{"compound": "scheelite-type lead(II) molybdate", "system": "at 6 GPa", "method": "B3LYP", "calculated smallest direct gap [eV]": 4.181}
{"compound": "strontium orthoplumbate (Sr2PbO4)", "space_group": "P2_1/m, No. 11", "system": "at 4 GPa", "lab value": "Sr2PbO4 (Pbam): optical gap = 1.75 eV (roughly, at room temperature, by diffuse reflectance, on a powder)", "method": "HSE06", "calculated smallest direct gap [eV]": 3.137}
{"compound": "Sr2PdH4", "space_group": "I4/mmm, No. 139", "system": "same cell size and shape as Ca2PdH4", "method": "HSE06", "calculated smallest direct gap [eV]": 1.917}
{"compound": "Rb6H4IBr", "space_group": "C2/m, No. 12", "system": "same cell size and shape as Cs6H4IBr", "method": "HSE06", "calculated smallest direct gap [eV]": 3.965}
{"compound": "SrYAgSe3", "space_group": "Cmcm, No. 63", "method": "HSE06", "calculated smallest direct gap [eV]": 2.425}
{"compound": "YZrTaO6", "space_group": "P4_2nm, No. 102", "method": "HSE06", "calculated smallest direct gap [eV]": 4.970}
{"compound": "BaSrO4", "space_group": "Cmmm, No. 65", "system": "-0.5% (100) biaxial strain", "method": "RS-DDH", "calculated smallest direct gap [eV]": 5.450}
{"compound": "cadmium diphosphide (CdP2)", "space_group": "Pna2_1, No. 33", "system": "[010] axis strained uniaxially by -1%", "lab value": "unstrained CdP2 (P43212): band gap = 2.02 eV (single crystal, 293 K)", "method": "HSE06", "calculated smallest direct gap [eV]": 2.478}
{"compound": "Al4PAs3", "space_group": "P-4m2, No. 115", "method": "HSE06", "calculated smallest direct gap [eV]": 2.128}
{"compound": "magnesium metagermanate ilmenite", "system": "+1.5% (10-10) biaxial strain", "lab value": "unstrained MgGeO3 (Pbca): optical gap = 5.68 eV (polycrystal, 295 K, diffuse reflectance)", "method": "ωB97X", "calculated smallest direct gap [eV]": 11.03}
{"compound": "B2PAs", "space_group": "I-42d, No. 122", "method": "PBE0", "calculated smallest direct gap [eV]": 2.762}
{"compound": "Pb2CdS3", "space_group": "Immm, No. 71", "method": "HSE06", "calculated smallest direct gap [eV]": 1.772}
{"compound": "BeCd3S2Se2", "space_group": "R3m", "method": "GW (G0W0 from r2SCAN)", "calculated smallest direct gap [eV]": 1.947}
{"compound": "Sr2Na2AsPO8", "space_group": "Amm2, No. 38", "method": "M11-L", "calculated smallest direct gap [eV]": 4.099}
{"compound": "Pb2Ge2STe3", "space_group": "R3m", "system": "+3.6% biaxial strain in the (0001) plane, other dimensions held", "method": "HSE06", "calculated smallest direct gap [eV]": 1.342, "energy relative to the unstrained structure [meV atom⁻¹]": 21.82, "average in-plane stress (tensile positive) [GPa]": 3.061}
{"compound": "CdHfN2", "space_group": "R-3m, No. 166", "method": "r2SCAN+SOC", "calculated smallest direct gap [eV]": 2.535}